Calculated properties

Ba₂NiTeO₆ (space group R3̄m)
functional: DFT (r2SCAN)
cell volume per atom: 14 Å³/atom
measured: volume = 13.87 Å³/atom (diffraction)

Cs₂GaH₄I (space group P2₁/m)
functional: DFT (r2SCAN)
cell volume per atom: 26 Å³/atom